Simulation summary

HSE06 run on AuSr2AsO6 [C2/m], +0.75% biaxial strain in the (010) plane finished: volume = 13.3 A^3/atom
PBEsol run on Hf2N2O [C2/m], -2% biaxial strain in the (001) plane finished: volume = 11.3 A^3/atom
r2SCAN run on NiCo2Ru3WTi [I212121], at 4 GPa finished: volume = 12.6 A^3/atom
AM05 run on MgLi2F4 [Cmmm] finished: volume = 10.8 A^3/atom
r2SCAN+D3(BJ) run on PtVTiSe6 [Cm] finished: volume = 21.4 A^3/atom
PET-MAD-S 1.6+D3(BJ) (machine-learned potential) run on MgY2Te4 [R-3m] finished: volume = 32.0 A^3/atom
PET-OMat-S (machine-learned potential) run on SnLi8 [I4/mmm] finished: volume = 18.9 A^3/atom
PBEsol run on BaGe2 [P6/mmm] finished: volume = 27.4 A^3/atom; vs experiment: BaGe2 (I41/amd): volume = 27.76 Å³/atom (diffraction)
PET-OMat-S (machine-learned potential) run on Mo2W2Nb3 [R-3m] finished: volume = 16.8 A^3/atom
SevenNet-0 (machine-learned potential) run on Ag2TcFCl5 [I4mm] (remark: doubtful: it relaxed to a cell whose proportions differ from the given one's by over 8%) finished: volume = 27.3 A^3/atom
r2SCAN+rVV10 run on Zr5Se8Te2 [P3m1], -2% biaxial strain in the (0001) plane finished: volume = 25.9 A^3/atom
r2SCAN run on GaZn4Pt2Si [P-62m] finished: volume = 15.3 A^3/atom